Computed values

ZrVN<sub>2</sub> (zirconium vanadium nitride) in P-3m1, no. 164, (0001) in-plane biaxial strain of -1.5% / PBEsol / near-Fermi-level density of states (DOS, window half-width ≈ 0.2 eV) 0.654 states/eV per atom / mean carrier speed at the Fermi energy 3.348 10⁵ m/s / ΔE vs. the undeformed cell 5.920 meV per atom / average in-plane stress (σ<sub>xx</sub> + σ<sub>yy</sub>)/2 (tensile > 0) -6.663 GPa
Ti<sub>3</sub>MoSi<sub>3</sub>Ge in Pm, no. 6 / PBE (remark: doubtful: it includes the strain energy of another functional's geometry) / E<sub>f</sub> -0.39 eV atom⁻¹
corundum-type In<sub>2</sub>O<sub>3</sub> / PBE+D3(BJ) / cell volume per atom 13.2 Å3/atom [experiment: volume 12.61 Å³/atom (diffraction)]
Sb<sub>2</sub>Te<sub>3</sub>, atomically thin sheet, both in-plane lattice constants changed by +0.5% / PET-MAD-S 1.6 (machine-learned potential) / ΔE vs. the undeformed cell 0.325 meV per atom / average in-plane stress (tensile positive) 0.326 N/m
PbSnCS in P3m1 / LDA / DOS at the Fermi level 0.075 states/eV per atom / C<sub>11</sub> 171.1 GPa / C<sub>12</sub> 52.73 GPa / C<sub>13</sub> 11.05 GPa / C<sub>33</sub> 31.58 GPa / C<sub>44</sub> -18.01 GPa
HgNCl in P21/c, at 4 GPa / r²SCAN / electron band mass 0.42 m_e
BaSr2Ti3O9 in P4/mmm, +0.8% biaxial strain in the (001) plane / r²SCAN / cell volume per atom 12.4 Å3/atom
AgCrS<sub>2</sub> (silver chromium sulfide) in C2/m, no. 12 / MACE-MPA-0 (machine-learned potential) (remark: doubtful) / cell volume per atom 20.0 Å3/atom [experiment: AgCrS2 (R3m): volume 17.93 Å³/atom (4 K, diffraction)]
CuGeO<sub>2</sub> in Cmc2<sub>1</sub>, no. 36, (001) in-plane biaxial strain of -2% / PBE / lattice constant a 3.880 Å / b lattice parameter 5.270 Å / c-axis length 9.335 Å / crystallographic density D<sub>x</sub> 5.852 g/cm3 / average nearest-neighbor distance 1.935 Å / min. Cu–1NN distance 1.979 Å
AlBN<sub>2</sub> in P-6m2, no. 187 / optB88-vdW / theoretical bandgap 2.28 eV
In<sub>2</sub>Ga<sub>3</sub>P<sub>5</sub> (indium gallium phosphide) in R3m, no. 160 / PET-OMAD-S (machine-learned potential) / cell volume per atom 22.2 Å3/atom
V<sub>2</sub>GeSi<sub>3</sub> in C2, no. 5 / r²SCAN / cell volume per atom 13.0 Å3/atom
KMnP (potassium manganese phosphide) in P4/nmm, no. 129 / LDA (remark: not the ground state) / net magnetic moment μ 0.53 μB per atom
GaBP<sub>2</sub> in P3m1, no. 156 / SevenNet-0 (machine-learned potential) / E<sub>f</sub> -0.19 eV atom⁻¹
InAlN<sub>2</sub> (indium aluminum nitride) in Pna2<sub>1</sub>, no. 33, -1% uniaxial strain parallel to [010] / LDA / electron band mass 0.21 m_e
intermetallic RhCuAl<sub>2</sub> in P4/mmm, no. 123 / WC / theoretical bandgap 0.00 eV
GeBi<sub>2</sub>STe<sub>3</sub>, atomically thin sheet / LAK (remark: doubtful) / electron affinity (EA) 4.61 eV
MgZnO<sub>2</sub> (magnesium zinc oxide) in P3m1, no. 156, P3m1 ordering, 17% unlike pairs / SevenNet-l3i5+D3(BJ) (machine-learned potential) / relative energy vs. the P3m1 ordering with 33% heteroatomic pairs 2.689 meV per atom
HfTa<sub>2</sub>Nb<sub>3</sub>C<sub>6</sub> (hafnium tantalum niobium carbide) in Cm, no. 8, (100) in-plane biaxial strain of -1.5% / r²SCAN / near-Fermi-level density of states (DOS, window half-width ≈ 0.4 eV) 0.299 states/eV per atom
intermetallic MnFeNi<sub>6</sub> in P4/mmm, no. 123, +1.6% (001) biaxial strain, out-of-plane dimension fixed / PBE / near-Fermi-level density of states (DOS, window half-width ≈ 0.2 eV) 0.720 states/eV per atom / DOS spin polarization near E<sub>F</sub> -46.30 % / max. atomic spin moment m<sub>s</sub> 3.405 μB / ΔE vs. the undeformed cell 7.033 meV per atom / average in-plane stress (σ<sub>xx</sub> + σ<sub>yy</sub>)/2 (tensile > 0) 5.986 GPa
Sc<sub>2</sub>GaAlSe<sub>6</sub> (scandium gallium aluminum selenide) in Cm, no. 8 / r²SCAN / directionally averaged hole effective mass (harmonic mean) 1.277 m_e
InGaN2 in P3m1 / PET-OMat-S (machine-learned potential) / cell volume per atom 13.9 Å3/atom
monoclinic AgInCl4 in C2/m, #12, +0.75% (100) biaxial strain / PBE+D3(BJ) / longest In–neighbour distance in the first coordination sphere 2.611 Å / ε<sub>⊥</sub> (normal to the (100) plane) -0.587 %
ScAlN<sub>2</sub> (scandium aluminum nitride) in R-3m, no. 166, (0001) in-plane biaxial strain of -1% / LDA / electron band mass 0.31 m_e
Si<sub>2</sub>CGe in Cm, no. 8, +2.4% uniaxial strain parallel to [100] / PET-OMAD-S (machine-learned potential) / cell volume per atom 15.2 Å3/atom
MoS2, sheet / PBE (remark: doubtful) / directionally averaged hole effective mass (harmonic mean) 3.084 m_e
ZrPt<sub>2</sub>Se<sub>6</sub> (zirconium platinum selenide) in P-3m1, no. 164, (0001) in-plane biaxial strain of +2.4% / rev-vdW-DF2 / ε<sub>⊥</sub> (normal to the (0001) plane) -2.527 %
LaTiNO<sub>2</sub> in Pmma, no. 51 / HSE06 / theoretical minimum direct band gap 1.801 eV
Na3CuI4 in P-43m / PBE / electron band mass 0.31 m_e
2H-TaS<sub>2</sub> / PBE+D3(BJ) / near-Fermi-level density of states (DOS, window half-width ≈ 0.2 eV) 0.739 states/eV per atom / isotropically averaged Drude plasma energy 3.172 eV / unscreened plasma energy in the basal plane 3.742 eV / c-axis Drude plasma frequency 1.478 eV / orientationally averaged ρλ figure of merit 15.47 10⁻¹⁶ Ω m² / ab-plane ρ × λ 11.08 10⁻¹⁶ Ω m² [experiment: plasma energy 2.98 eV (single crystal, in the basal plane, in-plane reflectivity), plasma energy 2.98 eV (roughly, in the basal plane, from the integrated optical conductivity, on a single crystal)]
KNaCl2 in P-3m1, +1.5% biaxial strain in the (0001) plane, other dimensions held / LDA / theoretical bandgap 4.88 eV
CdSe (cadmium selenide) in F-43m, no. 216, constrained to the CdS lattice / PBEsol (remark: doubtful) / one-third of the trace of the high-frequency dielectric tensor 7.915 / static refractive index n(0) averaged over directions 2.813 [experiment: unstrained CdSe (P63mc): refractive index 2.542 (at 1014 nm); unstrained CdSe (wurtzite, P63mc): electronic permittivity 6.35]